DFT results

crystal & space group & case & functional & average volume per atom [Å³ per atom] & experiment \\
\hline
IrO2 & P42/mnm & -2.4% biaxial strain in the (110) plane & DFT-r2SCAN & 10.3 & unstrained IrO2 (P42/mnm): volume 10.68 Å³/atom (diffraction) \\